Computed values

When VCo2Ga (Fm-3m) is measured, the formation enthalpy is -113.6 kJ/mol (powder, 298 K, high-temperature direct synthesis calorimetry).
Task: estimate the BEEF-vdW result for cubic VCo2Ga in Pm-3m (remark: doubtful: it includes the strain energy of another functional's geometry).
Answer: heat of formation -0.22 eV/atom

Task: estimate the r²SCAN+rVV10 result for As4SeS in P-3m1.
Answer: heat of formation -0.03 eV/atom

Q: What does PBEsol+D3(BJ) give for tetragonal NaAlTe2 in I-42d (remark: doubtful: it relaxed to a cell whose proportions differ from the given one's by over 8%)?
A: The heat of formation is -0.56 eV/atom.

Task: estimate the rev-vdW-DF2 result for monoclinic NbSnSSe3 in Cm.
Answer: heat of formation -0.61 eV/atom

Task: estimate the OFR2 result for rhombohedral MnPt7 in R-3m (remark: doubtful: it includes the strain energy of another functional's geometry).
Answer: heat of formation -0.21 eV/atom

Q: What does vdW-DF2 give for tetragonal La3CuN3 in P4/mmm?
A: The heat of formation is -1.25 eV/atom.

Q: What does HSE06 give for orthorhombic Ag2ScAsSe4 in Imma (remark: doubtful: it includes the strain energy of another functional's geometry)?
A: The heat of formation is -0.67 eV/atom.

Q: What does r2SCAN give for monoclinic Zn2ScAl3O8 in Cm?
A: The heat of formation is -2.92 eV/atom.

Task: estimate the WC result for tetragonal Ti4Mg3 in I4/mmm (remark: doubtful: it includes the strain energy of another functional's geometry).
Answer: heat of formation 0.04 eV/atom

Q: What does r2SCAN give for cubic Cs2InCrCl6 in Fm-3m (remark: not the ground state)?
A: The heat of formation is -1.78 eV/atom.

Q: What does PBEsol give for trigonal Y3Sb2Te in P-3m1?
A: The heat of formation is -1.31 eV/atom.

Q: What does r2SCAN give for tetragonal Mn6In2N in P4/mmm?
A: The heat of formation is -0.17 eV/atom.

Q: What does HSE06 give for rhombohedral CaYSeS in R3m (remark: doubtful: it includes the strain energy of another functional's geometry)?
A: The heat of formation is -2.14 eV/atom.

Task: estimate the r2SCAN result for tetragonal VPt5Ag2 in I4/mmm.
Answer: heat of formation -0.26 eV/atom

Task: estimate the SCAN result for triclinic Cd2SnSiAs2Sb2 in P1 (remark: doubtful: it includes the strain energy of another functional's geometry).
Answer: heat of formation -0.05 eV/atom

Task: estimate the r2SCAN result for orthorhombic SnPtSe4 in Imma.
Answer: heat of formation -0.45 eV/atom

Q: What does r2SCAN give for monoclinic Sn2SiSe3S in Cc?
A: The heat of formation is -0.46 eV/atom.

Q: What does MACE-MPA-0 (machine-learned potential) give for Hf2ZrCo3 in P4/mmm?
A: The heat of formation is -0.35 eV/atom.

Q: What does RPA@r²SCAN give for rhombohedral LaAlP2O6 in R-3m (remark: doubtful: it includes the strain energy of another functional's geometry)?
A: The heat of formation is -2.76 eV/atom.

Task: estimate the PET-OMat-S (machine-learned potential) result for Ti5Ni4Pt in P4/mmm.
Answer: heat of formation -0.46 eV/atom

Task: estimate the PET-OMat-S (machine-learned potential) result for trigonal Sn5Pb4Si3 in P3m1.
Answer: heat of formation 0.26 eV/atom

Task: estimate the PET-OMat-S (machine-learned potential) result for Ti2NbWC3 in Cm.
Answer: heat of formation -0.64 eV/atom

Q: What does PBEsol give for LuAlTa2N4O2 in Fmm2?
A: The heat of formation is -1.52 eV/atom.

Q: What does PBEsol give for triclinic Fe4Co4SiGe3 in P-1?
A: The heat of formation is -0.24 eV/atom.